DFT results

[r2SCAN] YHfGe4 (Amm2): second-order elastic constant C11 = 203 GPa, second-order elastic constant C12 = 64.2 GPa, second-order elastic constant C13 = 59.9 GPa, second-order elastic constant C22 = 174 GPa, second-order elastic constant C23 = 65.5 GPa, second-order elastic constant C33 = 133 GPa
[r2SCAN+rVV10] Cs3VO3Se (P21/m, monoclinic): formation enthalpy = -2.20 eV/atom
[r2SCAN+rVV10] C11H22INO2 (P21, monoclinic): nitrogen 2p occupation number per atom = 2.7, barycentre of the filled part of the N 2p band referenced to the valence band edge E_v = -6.76 eV, iodine 5p occupation number per atom = 5.7, barycentre of the filled part of the I 5p band referenced to the valence band edge E_v = -0.24 eV
[r2SCAN] Gd2TeO6 (P212121, orthorhombic): cell volume per atom = 13.7 A^3/atom [experiment: volume = 13.61 Å³/atom (diffraction)]